Crystal; Symmetry; System; expt.; Theory; Result
AlIr3Ta2Li2; R3m; -; -; PBE; mean atomic volume 14.8 A^3/atom
Li7N2Cl; R3m; -; -; r2SCANh; enthalpy of formation -0.73 eV per atom
BeAl2SiN4; Pc; -; -; HSE06; calculated band gap E_g 6.42 eV
CrLiS2; I41/amd; -; CrLiS2 (P-3m1): ordered moment = 2.26 μB (powder, for Cr, neutron diffraction); PBE; "maximum local magnetic moment 2.63 μB; saturation magnetisation μ_0M_s 0.00 T; E(lowest non-FM order) − E(FM) -5 meV per magnetic atom"
CrCuKSe3; Cmcm; -; -; PBE; "maximum local magnetic moment 2.69 μB; saturation magnetisation μ_0M_s 0.20 T; magnitude of the spin polarisation P at the Fermi energy 64 %; E(lowest non-FM order) − E(FM) 2 meV per magnetic atom"
CsTe2O6; R-3m; -; -; r2SCAN; "mass density 5.66 g/cm³; energy above the lowest-energy combination of other phases -98 meV/atom; E_coh 3.76 eV per atom"
WScB4; Cmmm; NSP calculation; -; r2SCAN; bulk modulus B_0 262 GPa
MgY2SiO6; P21/c; -; -; HSE06; calculated smallest valence-to-conduction band separation at the same k-point 7.50 eV